Crystal	Symmetry	System	Method	Remark	Result	lab value
cubic InSc3O	No. 221	-	MACE-MPA-0 (machine-learned potential)	-	shear modulus (Hill average) 60.65 GPa; Young's modulus (Hill average) 149.4 GPa; elastic constant C11 153.5 GPa; elastic constant C12 62.60 GPa; elastic constant C44 73.56 GPa; Poisson's ratio (Hill average) 0.232	-
cubic CoZrLiSi	No. 216	-	HSEsol	-	elastic constant C44 110.7 GPa; Poisson's ratio (Hill average) 0.240; longitudinal speed of sound in a polycrystal 7.073 km/s; transverse speed of sound in a polycrystal 4.137 km/s; elastic Debye temperature 586.3 K	-
monoclinic LiH3O2	No. 12	-	HSE06+D3	-	lattice constant a 7.271 Å; lattice constant b 8.193 Å; lattice constant c 3.114 Å; density 1.597 g/cm³; mean distance to the nearest neighbour 1.147 Å; β of the conventional cell 109.8 °	a = 7.37, b = 8.26, c = 3.19 Å (diffraction, on the paper's own axes), density = 1.51 g/cm³ (293 K)
ThZrTiO6	Cm	-1.6% uniaxial strain along [100]	HSE06 hybrid DFT	doubtful	electron effective mass 2.76 electron masses	-
trigonal Sn2Pd4Mg3	No. 164	-	r2SCAN meta-GGA	-	volume 17.1 Å³ per atom	-
TaPd8	I4/mmm	-	HSE06 hybrid DFT	-	density of states within about 0.2 eV of the Fermi level 0.385 states/eV per atom; shear modulus (Hill average) 71.44 GPa; Young's modulus (Hill average) 190.4 GPa; elastic constant C11 312.4 GPa; elastic constant C12 103.9 GPa; elastic constant C13 159.2 GPa	-
orthorhombic Al8Ni2Rh4PtIr	No. 44	-4.5% uniaxial strain along [001], other dimensions held	GGA-PBEsol	-	density of states within about 0.4 eV of the Fermi level 0.462 states/eV per atom; energy relative to the unstrained cell 31.34 meV/atom; uniaxial stress, positive in tension -17.73 GPa	-
trigonal MnCs2F6	No. 164	+1% biaxial strain in the (0001) plane	PET-OMat-S (machine-learned potential)	-	energy relative to the unstrained cell 0.479 meV/atom; mean in-plane stress, positive in tension 0.411 GPa	-
monoclinic SnNb2O6	No. 15	-	HSE06 hybrid DFT	-	computed band gap 2.51 eV	optical gap = 2.3 eV (powder, diffuse reflectance)
Ti2Si2CrC5	P3m1	-	PBEsol+SOC	-	magnetic moment 0.20 μB per atom	-
NiTe2	Cmcm	-	DFT-LDA	doubtful: it includes the strain energy of another functional's geometry	energy relative to the R-3m structure 0.72 meV/atom	-
TiS3	Cmcm	-	B1WC	-	computed smallest direct gap 1.069 eV	TiS3 (P21/m): optical gap = 1.0 eV (rounded literature value)